Within DFT (PBEsol), YSc₄N₅ (C2/m, monoclinic) ((001) biaxial strain, ε = +2%) is found to have a cell volume per atom of 12.1 Å³ per atom.
Within DFT (PBEsol), KFe₂BiAs (I4mm, tetragonal) ((100) biaxial strain, ε = +1.5%) is found to have a cell volume per atom of 21.3 Å³ per atom.
Within DFT (PBE), CaSc₂Si₂ (P4mm, tetragonal) is found to have a cell volume per atom of 29.9 Å³ per atom.
Ca₃Ag₃PAs₂ (P-6, hexagonal) ((0001) biaxial strain, ε = +2.4%) was studied in DFT (PBEsol), where its cell volume per atom equals 20.7 Å³ per atom.
Y₄VGa₁₂ (Im-3m, cubic) was studied in DFT (PBE), where its cell volume per atom equals 19.1 Å³ per atom.
Within DFT-LDA, Sn4S5Se3 (R3m) (-1.6% biaxial strain in the (0001) plane) is found to have a cell volume per atom of 23.1 Å³ per atom.
Within PET-OMAD-S (machine-learned potential), TaTi₂PdSi₄ (Pmmm, orthorhombic) (at a pressure of 20 GPa) is found to have a cell volume per atom of 13.0 Å³ per atom.
Within DFT (PBEsol), TaSiC2 (P63mc) is found to have a cell volume per atom of 12.2 Å³ per atom.
Ba₃ZrHf₂O₉ (P4/mmm, tetragonal) ((001) biaxial strain, ε = +1%) was studied in DFT (PBEsol), where its cell volume per atom equals 14.6 Å³ per atom.
Within DFT-LDA, SbVSe₄ (P-6m2, hexagonal) (NM calculation) is found to have a cell volume per atom of 21.1 Å³ per atom.
Within vdW-DF-C09, LiY2Zn8In (Pmmm) is found to have a cell volume per atom of 17.3 Å³ per atom.
aluminum nitride (AlN) (P6₃/mmc, hexagonal) (relaxed from the NiAs structure type) was studied in PET-OMAD-S+D3(BJ) (machine-learned potential), where its cell volume per atom equals 8.3 Å³ per atom. Experimentally, AlN (P63mc) has a volume of 10.43 Å³/atom (diffraction).